Computed values

According to HSE06+D3, KCu3Te2 (space group R-3m, #166) (spin-unpolarized) has a ΔH_f of -0.40 eV/atom.
According to r2SCAN+U, LiFe(PO4)(OH) (space group P-1) has a ΔH_f of -2.14 eV/atom.
According to r2SCAN+rVV10, Fe(OH)2Cl·H2O (space group P1, #1) has a ΔH_f of -1.16 eV/atom.
At the PBE level, HfTa2V6 (space group P-3m1, #164) shows a ΔH_f of -0.06 eV/atom.
When LiH (Fm-3m) is measured, the formation enthalpy is -90.64 kJ/mol (298 K, calorimetric). According to PBE, lithium hydride (space group P63/mmc, #194) has a ΔH_f of -0.39 eV/atom.
According to r2SCAN, barium titanium selenide (space group C2221, #20) has a ΔH_f of -1.76 eV/atom.
As measured, Ag2Se (P212121) has a formation enthalpy of -43 kJ/mol (298 K, thermochemical tables). According to r2SCAN, Ag2Se (space group Pnma) has a ΔH_f of -0.12 eV/atom.
According to r2SCAN+rVV10, Cu2AsS6 (space group Pnnm) has a ΔH_f of -0.09 eV/atom.
According to r2SCAN, Y3Mg2Sn3 (space group P63/mcm) has a ΔH_f of -0.61 eV/atom.
According to r2SCAN+rVV10, Te2S3 (space group Pnma, #62) has a ΔH_f of 0.14 eV/atom.
At the HSE06 level, calcium tantalum oxynitride (space group I212121, #24) shows a ΔH_f of -2.47 eV/atom.
At the PBE level, Zr2Nb7Ga (space group P4/mmm, #123) shows a ΔH_f of -0.10 eV/atom.
Measurements on As2O3 (P21/c) find a formation enthalpy of -655.67 kJ/mol (claudetite, 298.15 K). According to r2SCAN+D4, claudetite (arsenic trioxide) (space group P21/c, #14) has a ΔH_f of -1.29 eV/atom.
According to r2SCAN, ZrOsIrGa (space group F-43m, #216) has a ΔH_f of -0.60 eV/atom.
According to r2SCAN+U, Li4Ba7Co4O17 (space group P-43m, #215) has a ΔH_f of -2.05 eV/atom.
At the r2SCAN+rVV10 level, CuMo3S4 (space group P-1) shows a ΔH_f of -0.71 eV/atom.
At the r2SCAN+rVV10 level, Y2BiO3Br3 (space group P4/nmm) shows a ΔH_f of -2.61 eV/atom.
At the r2SCAN level, perovskite InCrO3 shows a ΔH_f of -2.10 eV/atom.
At the r2SCAN+rVV10 level, Mg2NiH4 (space group P213) shows a ΔH_f of -0.28 eV/atom.
According to r2SCAN, SrGa2P2 (space group R-3m, #166) has a ΔH_f of -0.79 eV/atom.
According to r2SCAN, KURuO6 (space group F-43m, #216) has a ΔH_f of -2.20 eV/atom.
According to r2SCAN+rVV10, Tl2ZnSiSe4 (space group I-4, #82) has a ΔH_f of -0.56 eV/atom.
At the r2SCAN level, Er6AcIr2Po2 (space group Imm2, #44) shows a ΔH_f of -0.92 eV/atom.
According to PBE, Y2Pt2Sn (space group P4/mbm, #127) has a ΔH_f of -1.13 eV/atom.